Calculated properties

BEEF-vdW predicts that TiRh intermetallic (space group P4/mmm) has a spin moment of Ti of 0.00 μB.

PBEsol gives Ag4V2O7 (space group Pbca) (remark: it relaxed far from the starting structure) a lattice constant a of 11.059 Å, a lattice constant b of 14.171 Å and a lattice constant c of 18.625 Å.

Experiment gives C (Fd-3m) a shear modulus of 535 GPa (diamond), a Young's modulus of 1000 GPa (diamond), a Poisson's ratio of 0.07 (diamond, indenter), a C11 of 1076 GPa (diamond, single crystal, 298 K, adiabatic) and a C12 of 125 GPa (diamond, 300 K). vdW-DF-cx gives carbon (space group Fd3̄m) an isotropic shear modulus of 519 GPa, an isotropic Young's modulus of 1118 GPa, an isotropic Poisson's ratio of 0.0766, an elastic constant C11 of 1053 GPa, an elastic constant C12 of 134 GPa and an elastic constant C13 of 134 GPa.

Experiment gives ZnAs (Pbca) a = 5.679, b = 7.277, c = 7.559 Å (powder, X-ray diffraction, on the paper's own axes). HSEsol predicts that zinc monoarsenide (space group Pbca) has a lattice constant a of 5.609 Å, a lattice constant b of 7.218 Å and a lattice constant c of 7.514 Å.

HSE06+D3 gives ScCu2 (space group I4/mmm) a volume of 14.2 Å³/atom.

BEEF-vdW gives diphosphorus pentaselenide (space group P2₁/c) an energy of formation of -0.02 eV/atom.

As measured, CaMg2Bi2 (P-3m1) has a = 4.724, c = 7.651 Å (173 K, diffraction). rVV10 predicts that CaMg₂Bi₂ intermetallic (space group P3̄m1) has a lattice constant a of 4.797 Å and a lattice constant c of 7.733 Å.

Experimentally, HfO2 (P21/c) has a smallest direct gap of 5.61 eV (monoclinic, powder, 300 K, diffuse reflectance). B3LYP gives monoclinic hafnium(IV) oxide (geometry optimized with r2SCAN) a computed least direct gap of 6.08 eV.